First-principles data

1. rock-salt PdH: r2SCANh rigidity modulus μ of the isotropic aggregate 39.6 GPa, tensile modulus (isotropic) 111 GPa, isotropic Poisson ratio ν 0.403, elastic modulus C11 215 GPa, elastic modulus C12 179 GPa, elastic modulus C13 179 GPa
2. α-NiS: r2SCAN meta-GGA rigidity modulus μ of the isotropic aggregate 51.2 GPa, tensile modulus (isotropic) 133 GPa, isotropic Poisson ratio ν 0.303, elastic modulus C11 194 GPa, elastic modulus C12 79.9 GPa, elastic modulus C13 72.6 GPa
3. CdSiP2 (I-42d): SCAN rigidity modulus μ of the isotropic aggregate 44.0 GPa, tensile modulus (isotropic) 113 GPa, isotropic Poisson ratio ν 0.280, elastic modulus C11 130 GPa, elastic modulus C12 60.7 GPa, elastic modulus C13 68.0 GPa
4. ferrosilite (FeSiO3) (No. 61): r2SCAN0 rigidity modulus μ of the isotropic aggregate 58.2 GPa, tensile modulus (isotropic) 146 GPa, isotropic Poisson ratio ν 0.251, elastic modulus C11 162 GPa, elastic modulus C12 65.9 GPa, elastic modulus C13 40.3 GPa; vs experiment: shear modulus 52 GPa (ferrosilite, 298 K, Voigt-Reuss-Hill average), Poisson's ratio 0.28 (295 K, Voigt-Reuss-Hill average of measured elastic constants)
5. orthorhombic CaSnO3: AM05 rigidity modulus μ of the isotropic aggregate 81.4 GPa, tensile modulus (isotropic) 207 GPa, isotropic Poisson ratio ν 0.274, elastic modulus C11 282 GPa, elastic modulus C12 93.8 GPa, elastic modulus C13 110 GPa; vs experiment: shear modulus 88 GPa (powder, ultrasonic interferometry)
6. Tl (P63/mmc): r2SCAN+D3 rigidity modulus μ of the isotropic aggregate 6.43 GPa, tensile modulus (isotropic) 18.2 GPa, isotropic Poisson ratio ν 0.414, elastic modulus C11 40.5 GPa, elastic modulus C12 33.3 GPa, elastic modulus C13 29.0 GPa; vs experiment: shear modulus 2.67 GPa, Young's modulus 7.94 GPa (polycrystal, 298 K), Poisson's ratio 0.45 (α-Tl, hcp), C11 40.8 GPa (single crystal, 300 K), C12 35.4 GPa (hexagonal, single crystal, 298 K, adiabatic), C13 29 GPa (hexagonal, single crystal, 298 K, adiabatic)
7. antifluorite Be2B: HSE06+D3 rigidity modulus μ of the isotropic aggregate 114 GPa, tensile modulus (isotropic) 277 GPa, isotropic Poisson ratio ν 0.211, elastic modulus C11 270 GPa, elastic modulus C12 104 GPa, elastic modulus C13 104 GPa; vs experiment: shear modulus 130 GPa (ceramic, contains BeO and BeB2 impurities, some porosity)
8. andradite (Ca3Fe2Si3O12): revPBE+D3 rigidity modulus μ of the isotropic aggregate 78.3 GPa, tensile modulus (isotropic) 198 GPa, isotropic Poisson ratio ν 0.264, elastic modulus C11 254 GPa, elastic modulus C12 82.9 GPa, elastic modulus C13 82.9 GPa; vs experiment: shear modulus 90 GPa (andradite garnet), C11 289 GPa (andradite, garnet, single crystal, 298 K, 96 mol% andradite), C12 92 GPa (andradite, garnet, single crystal, 298 K, 96 mol% andradite)
9. V2GeC (P63/mmc): BLYP rigidity modulus μ of the isotropic aggregate 85.2 GPa, tensile modulus (isotropic) 217 GPa, isotropic Poisson ratio ν 0.270, elastic modulus C11 253 GPa, elastic modulus C12 104 GPa, elastic modulus C13 115 GPa
10. Fe2P (No. 189): r2SCAN+D3 rigidity modulus μ of the isotropic aggregate 123 GPa, tensile modulus (isotropic) 314 GPa, isotropic Poisson ratio ν 0.279, elastic modulus C11 404 GPa, elastic modulus C12 163 GPa, elastic modulus C13 162 GPa
11. ScAlO3 perovskite (No. 62): RPBE rigidity modulus μ of the isotropic aggregate 109 GPa, tensile modulus (isotropic) 274 GPa, isotropic Poisson ratio ν 0.261, elastic modulus C11 398 GPa, elastic modulus C12 133 GPa, elastic modulus C13 114 GPa; vs experiment: shear modulus 140 GPa (perovskite, isotropic aggregate value)
12. rutile GeO2: r2SCAN0 rigidity modulus μ of the isotropic aggregate 166 GPa, tensile modulus (isotropic) 418 GPa, isotropic Poisson ratio ν 0.255, elastic modulus C11 375 GPa, elastic modulus C12 209 GPa, elastic modulus C13 200 GPa; vs experiment: shear modulus 150 GPa (tetragonal, isotropic average), Young's modulus 378 GPa (tetragonal, isotropic average), Poisson's ratio 0.26 (tetragonal), C11 337.2 GPa (single crystal, ultrasonics), C12 188.2 GPa (single crystal, ultrasonics), C13 187.4 GPa (single crystal, ultrasonics)
13. matlockite-type PbBrF: PBE0 rigidity modulus μ of the isotropic aggregate 13.9 GPa, tensile modulus (isotropic) 35.5 GPa, isotropic Poisson ratio ν 0.281, elastic modulus C11 72.4 GPa, elastic modulus C12 34.2 GPa, elastic modulus C13 24.3 GPa
14. hexagonal CrH (No. 194): PBE0 rigidity modulus μ of the isotropic aggregate 72.9 GPa, tensile modulus (isotropic) 174 GPa, isotropic Poisson ratio ν 0.196, elastic modulus C11 213 GPa, elastic modulus C12 52.0 GPa, elastic modulus C13 42.9 GPa
15. zinc-blende BeTe: HSEsol rigidity modulus μ of the isotropic aggregate 44.2 GPa, tensile modulus (isotropic) 107 GPa, isotropic Poisson ratio ν 0.214, elastic modulus C11 106 GPa, elastic modulus C12 40.9 GPa, elastic modulus C13 40.9 GPa; vs experiment: BeTe (F-43m): C11 89 GPa (film, Raman frequencies of folded acoustic phonons)
16. rock-salt EuTe: rev-vdW-DF2 rigidity modulus μ of the isotropic aggregate 25.5 GPa, tensile modulus (isotropic) 62.2 GPa, isotropic Poisson ratio ν 0.221, elastic modulus C11 104 GPa, elastic modulus C12 3.7 GPa, elastic modulus C13 3.7 GPa; vs experiment: C11 93.6 GPa (77.6 K), C12 6.7 GPa (77.6 K)